Computed values

1. RbSc5Te8 [C2/m]: r2SCAN+rVV10 bulk modulus K 35 GPa
2. dicyanogen [Pbca]: DFT (r2SCAN) bulk modulus K 5 GPa [observed: C2N2 (Pnnm): bulk modulus = 365 GPa (single crystal, single-crystal XRD on decompression)]
3. Cu2VO3(AsO4) [Cm]: r2SCAN+U bulk modulus K 100 GPa
4. NaSr2Au4 [R-3m]: DFT (r2SCAN) bulk modulus K 46 GPa
5. Cu3GeS4 [I-42m]: DFT (r2SCAN) bulk modulus K 87 GPa
6. Sc4SbTe3 [P6_3/mmc]: DFT (r2SCAN) bulk modulus K 68 GPa
7. RbAu3Sn4 [P4/mmm]: DFT (r2SCAN) bulk modulus K 59 GPa
8. LiPd5 [C2/m]: DFT (r2SCAN) bulk modulus K 150 GPa
9. trimanganese silicide [I4/mmm]: DFT (r2SCAN) bulk modulus K 150 GPa
10. Cu8In [P-31m]: DFT (r2SCAN) bulk modulus K 144 GPa
11. KMgBi [P4/nmm]: r2SCAN+rVV10 bulk modulus K 24 GPa
12. Fe3Zn10 [Fmm2]: DFT (r2SCAN) bulk modulus K 105 GPa